Computed values

With rev-vdW-DF2, we obtain for GeBi$_{2}$Te$_{4}$ in R$\bar{3}$m an average volume per atom of 32.4 A^3/atom. Experimentally, it has a volume of 29.61 Å³/atom (diffraction).

Calculations on the (0001) surface plane of hexagonal close-packed lutetium (5.5 Å thick film) with GGA-PBE yield a surface formation energy of 1.09 J/m2.